DFT results

WMoC2 (space group Imm2, #44)
functional: PET-OMAD-S (machine-learned potential)
formation energy: -0.23 eV atom⁻¹

In2Ga4P3As3 (space group P1), Zn substituting for In (next to 1 As and 3 P), 1 in 6
functional: mBJ
calculated largest energy gap near the Fermi level: 1.690 eV
calculated energy separation between the highest filled and lowest empty states: 0.000 eV

Ga3AlAs2P2 (010) surface (space group Cm, #8), film thickness 3.9 Å
functional: SevenNet-l3i5+D3(BJ) (machine-learned potential)
specific surface energy: 0.82 J/m2

In3Ga2AsSb4 (space group R3m, #160)
functional: PET-OMat-S (machine-learned potential)
mean atomic volume: 32.5 Å3/atom

InGa2Al3P6 (space group P31m, #157)
functional: GFN1-xTB (tight binding)
B_0: 71 GPa

NbWCSi (space group Pmm2), N substituting for C, 25% N
functional: PBEsol
unit-cell parameter a: 2.837 Å
b: 2.862 Å
c: 6.550 Å
⟨d⟩ from the doped site to its 6 NNs: 2.188 Å
atomic volume change ΔΩ/Ω_0: -0.726 %

PdNi2 (space group P-3m1, #164)
functional: PBEsol
remark: without LO-TO splitting
highest-frequency Γ mode without LO–TO splitting: 273 cm⁻¹

Mg6HgSn (space group P4/mmm, #123), neutral Hg_Sn, supercell size: 32 atoms
functional: PBE
average outward relaxation of the first-neighbor shell around the defect: -0.028 Å
maximum change in position of a host atom: 0.041 Å

H4MnO2Cl2 (space group C2/m)
functional: RPBE
highest spin magnetic moment among all atomic sites: 4.443 μB

Co2HfSi2 (space group I4/mmm, #139), Ru_Co, 1 out of 10
functional: PBEsol
unit-cell parameter a: 3.722 Å
c: 9.518 Å
⟨d⟩ from the doped site to its 4 NNs: 2.287 Å
atomic volume change ΔΩ/Ω_0: 1.780 %

HfZr2CN2 (010) surface (space group Imm2, #44), film thickness 6.9 Å
functional: PBEsol
vacuum work function: 2.64 eV

orthorhombic ZnGeN2 (space group Pna2_1, #33)
functional: revPBE+D3(BJ)
calculated band-gap energy: 1.92 eV
expt.: band gap = 3.2 eV (powder, diffuse reflectance at room temperature)

ZrTiN2 (11-20) surface (space group R-3m, #166), film thickness 6.3 Å
functional: PBE
average nearest-neighbor distance ⟨d_NN⟩: 2.044 Å
distance between the top and bottom atomic planes of the slab: 4.596 Å
shortest interatomic distance: 1.964 Å

osbornite (TiN), (110) slab, film thickness 8.9 Å
functional: PBEsol
mean density of states in a window of roughly ±0.2 eV centred on E_F: 0.379 states/eV per atom

TaNbP2 (100) surface (space group Imm2, #44), film thickness 8.3 Å
functional: LDA
vacuum work function: 4.87 eV

ZnSiS3 (space group Cc, #9)
functional: PBEsol
shortest interatomic distance: 2.049 Å

Ge2SSe (space group P2_1/m, #11), nanosheet, 1 monolayer
functional: LDA
E_vac − E_CBM: 3.67 eV

bromellite (BeO)
functional: PBEsol
calculated minimum vertical band gap: 7.524 eV
expt.: band gap = 10.6 eV (wurtzite)

TaS2, Nb_Ta in a sheet, biaxially strained in plane by +4%, doped at 1 in 12
functional: PBE
unit-cell parameter a: 3.475 Å
distance between the outermost atomic planes: 3.080 Å
⟨d⟩ from the doped site to its 6 NNs: 2.529 Å
areal strain based on area per atom: 0.000 %

HfSiSe (100) surface (space group P4/nmm, #129), film thickness 5.3 Å
functional: PBEsol
calculated band-gap energy: 0.00 eV

PdTeSe (11-20) surface (space group P3m1, #156), film thickness 3.9 Å
functional: rev-vdW-DF2
calculated band-gap energy: 0.27 eV

MoReS4 (space group C2/m, #12), nanosheet, 1 monolayer
functional: LDA
cleavage energy: 0.41 J/m2

hexagonal MoP (11-20) surface, film thickness 9.6 Å
functional: PBE
mean density of states in a window of roughly ±0.2 eV centred on E_F: 0.887 states/eV per atom

hcp Zn, Ga_Zn, 1 out of 36
functional: MACE-MPA-0 (machine-learned potential)
ΔE_sub: 0.10 eV